chalcopyrite CuAlS2, uniaxial ε_[001] = +3%, ε⊥ = 0 by DFT-r2SCAN => low-frequency dielectric constant 8.1 [lab value: unstrained CuAlS2 (I-42d): static permittivity 7]
trigonal Rb3BrI2 (space group P-3m1) by DFT-PBEsol => low-frequency dielectric constant 5.4
monoclinic Ca4Al3GaO10 (space group C2/m) by DFT-PBEsol => low-frequency dielectric constant 11.8
tetragonal Al3AsSb2 (space group P-4m2) by DFT-PBEsol (remark: doubtful) => low-frequency dielectric constant 13.1
RbNaMg2P2 (space group P4mm) by DFT-PBEsol (remark: doubtful) => low-frequency dielectric constant 13.8
monoclinic Cs2Ag2Cd2Te3Se (space group C2) by r2SCAN+D3(BJ)-ATM => low-frequency dielectric constant 12.0
zincblende MgS by DFT-r2SCAN => low-frequency dielectric constant 6.2 [lab value: MgS (rock salt, Fm-3m): static permittivity 11]
rhombohedral SbGaS3 (space group R3c) by DFT-r2SCAN (remark: doubtful) => low-frequency dielectric constant 33.0
Na2Tl2Se5S (space group Cm) by DFT-PBEsol (remark: doubtful) => low-frequency dielectric constant 26.8
AlAs, -2% (111) biaxial strain by DFT-PBEsol => low-frequency dielectric constant 11.3 [lab value: unstrained AlAs (zincblende, F-43m): static permittivity 10.06]
tetragonal Na3H2At (space group I4/mmm), -2% (001) biaxial strain by DFT-r2SCAN => low-frequency dielectric constant 9.8
tetragonal BaCu2O2 (space group I41/amd) by DFT-PBEsol (remark: doubtful) => low-frequency dielectric constant 16.4
triclinic Y4SeS5 (space group P-1) by DFT-r2SCAN => low-frequency dielectric constant 15.3
orthorhombic AlGa3P4 (space group Amm2) by r2SCAN+D3(BJ) => low-frequency dielectric constant 10.4
LiMgTlF4 (space group I4mm) by DFT-PBEsol => low-frequency dielectric constant 17.7
rhombohedral ScCa2BiO6 (space group R3) by DFT-r2SCAN => low-frequency dielectric constant 16.3
monoclinic Cs3Rb3Au2Br4 (space group C2/m) by DFT-r2SCAN => low-frequency dielectric constant 5.4
rhombohedral Lu2OSeF2 (space group R-3m), (11-20) in-plane biaxial strain of +2%, no out-of-plane cell relaxation by DFT-r2SCAN => low-frequency dielectric constant 17.5
cubic C (space group Fd-3m), (110) in-plane biaxial strain of +3%, no out-of-plane cell relaxation by DFT-PBEsol => low-frequency dielectric constant 6.0 [lab value: C (diamond, Fd-3m): static permittivity 5.5 (undoped)]
orthorhombic CsRbK2Zn2O4 (space group Amm2) by DFT-r2SCAN => low-frequency dielectric constant 8.3
triclinic ScBi2SbS6 (space group P1), uniaxially strained by -1.2% along [001] by DFT-PBEsol => low-frequency dielectric constant 34.9
zincblende AlP, uniaxially strained by +3.6% along [111] by DFT-r2SCAN => low-frequency dielectric constant 9.7 [lab value: unstrained AlP (zincblende, F-43m): static permittivity 9.8]
rhombohedral TlHF2 (space group R-3m), uniaxially strained by -1% along [0001] by DFT-r2SCAN (remark: doubtful: two programs disagree under PBEsol) => low-frequency dielectric constant 20.2
rhombohedral Ag3TaSSe3 (space group R3m) by DFT-PBEsol => low-frequency dielectric constant 5.9
CsAcTe2 (space group R-3m) by DFT-r2SCAN => low-frequency dielectric constant 10.8
ScHfTaO6 (space group P42nm), +4.5% uniaxial strain along [100], other dimensions held by DFT-PBEsol => low-frequency dielectric constant 43.6
cubic KTaO3 by DFT-PBEsol (remark: doubtful: two programs disagree under PBEsol) => low-frequency dielectric constant 493.7 [lab value: static permittivity 243 (cubic perovskite, at 1 MHz)]
K2MgH3F (space group Immm), +2% biaxial strain in the (001) plane, other dimensions held by DFT-r2SCAN => low-frequency dielectric constant 7.5
cubic BeO2 (space group Pa-3) by DFT-PBEsol => low-frequency dielectric constant 13.2
trigonal NaLiBe2Bi2 (space group P-3m1) by DFT-r2SCAN (remark: doubtful) => low-frequency dielectric constant 17.2
tetragonal SiS2 (space group I-42d) by GAM => low-frequency dielectric constant 7.0
monoclinic Mg2CdHgZnS5 (space group Cm) by DFT-r2SCAN => low-frequency dielectric constant 9.4